First-principles data

VP (space group I4₁md) | MS2 | cell volume per atom: 13.3 Å³/atom; vs observed: VP (P63/mmc): volume = 13.62 Å³/atom (diffraction)
delafossite CuLaO₂ (space group R-3m) | DFT (PBEsol) | cell volume per atom: 17.7 Å³/atom; vs observed: volume = 18.10 Å³/atom (diffraction)
Bi₂AuGa (space group R3m), at 3 GPa | HSE06 hybrid DFT | cell volume per atom: 30.2 Å³/atom
AlYO₃ (space group Imma), uniaxial strain ∥ [100]: -2% | SCAN+rVV10 | cell volume per atom: 9.9 Å³/atom; vs observed: unstrained AlYO3 (P63/mmc): volume = 12.34 Å³/atom (diffraction)
TiAuAgCs₂S₄ (space group C222) | rVV10 | cell volume per atom: 27.9 Å³/atom
L21 AlRu₂Nb, (001) biaxial strain, ε = +1.5% | rev-vdW-DF2 | cell volume per atom: 14.9 Å³/atom; vs observed: unstrained AlRu2Nb (Fm-3m): volume = 14.43 Å³/atom (diffraction)
AgCd (space group I4₁/amd) | MACE-MPA-0 (machine-learned potential) | cell volume per atom: 19.5 Å³/atom; vs observed: AgCd (Pm-3m): volume = 18.46 Å³/atom (diffraction)
chalcopyrite GaAgSe₂, at 6 GPa | DFT-LDA | cell volume per atom: 22.0 Å³/atom; vs observed: GaAgSe2 (I-42d) at ambient pressure: volume = 24.42 Å³/atom (diffraction)
AlCo₂Si₂ (space group P-3m1) | MACE-MPA-0 (machine-learned potential) | cell volume per atom: 12.4 Å³/atom
GaAlMg₃S₆ (space group R3m) | BLYP | cell volume per atom: 22.9 Å³/atom
Al₃Fe₄Ge (space group Im-3m) | HSE06 hybrid DFT (remark: doubtful) | cell volume per atom: 11.5 Å³/atom
Pt₂Mo (space group Fd-3m) | r2SCAN-L | cell volume per atom: 16.3 Å³/atom; vs observed: Pt2Mo (Immm): volume = 14.77 Å³/atom (diffraction)
InCdBiBr2Cl4 (space group C2) | PET-OMAD-S (machine-learned potential) | cell volume per atom: 32.1 Å³/atom
BiScO₃ (space group Cc), (001) biaxial strain, ε = -3% | PET-OMAD-S (machine-learned potential) | cell volume per atom: 12.9 Å³/atom; vs observed: unstrained BiScO3 (C2): volume = 13.73 Å³/atom (diffraction)
In₄ScN₅ (space group I-4m2) | TM | cell volume per atom: 15.4 Å³/atom
Sn4SSeTe2 (space group R3m), +3.6% biaxial strain in the (11-20) plane | optB88-vdW | cell volume per atom: 32.9 Å³/atom
Fe₂WZr (space group P4/mmm) | DFT (PBEsol) | cell volume per atom: 14.3 Å³/atom
AuRuMo (space group I4mm) | HSE12s | cell volume per atom: 15.4 Å³/atom
RhAsTe (space group Pmn2₁) | r2SCAN meta-GGA | cell volume per atom: 20.6 Å³/atom
ZnPbSSe (space group P3m1) | PET-OMat-S (machine-learned potential) | cell volume per atom: 26.2 Å³/atom
CdZnMg₂Li₄As₄ (space group I-42m) | r2SCAN meta-GGA | cell volume per atom: 19.2 Å³/atom
La5Cu (space group P4/mmm) | r2SCAN meta-GGA | cell volume per atom: 32.8 Å³/atom
MnCo2Sn (space group Fm-3m), +1.5% biaxial strain in the (001) plane | PET-OMat-S (machine-learned potential) | cell volume per atom: 13.6 Å³/atom; vs observed: unstrained MnCo2Sn (Fm-3m): volume = 13.57 Å³/atom (diffraction)
ZrNb3S8 (space group P-3m1) | r2SCAN+D3(BJ) | cell volume per atom: 20.0 Å³/atom
Sr₂Ba₂As₂O (space group I4/mmm) | HSE06 hybrid DFT | cell volume per atom: 29.6 Å³/atom
ZrSi2-type HfGe₂, (010) biaxial strain, ε = -1.5% | DFT (PBEsol) | cell volume per atom: 17.1 Å³/atom; vs observed: unstrained HfGe2 (Cmcm): volume = 18.03 Å³/atom (diffraction)
B2 AlPd, (001) biaxial strain, ε = -1.2% | r2SCAN+rVV10 (remark: doubtful: the k-mesh, or the interpolation on it, may be too coarse) | cell volume per atom: 14.0 Å³/atom
Mg2BeHg3Se3Te3 (space group Cm) | HSE06 hybrid DFT | cell volume per atom: 29.0 Å³/atom
ReAlSn (space group P4/nmm) | r2SCAN-L | cell volume per atom: 16.8 Å³/atom
D022 VNi3 (space group I4/mmm) | BLYP | cell volume per atom: 11.7 Å³/atom; vs observed: volume = 11.14 Å³/atom (diffraction)
B₃GaP₄ (space group P3m1) | SevenNet-0 (machine-learned potential) | cell volume per atom: 13.5 Å³/atom
SrMg2P2 (space group P-3m1), +0.8% uniaxial strain along [0001] | PET-MAD-S 1.6+D3(BJ) (machine-learned potential) | cell volume per atom: 22.9 Å³/atom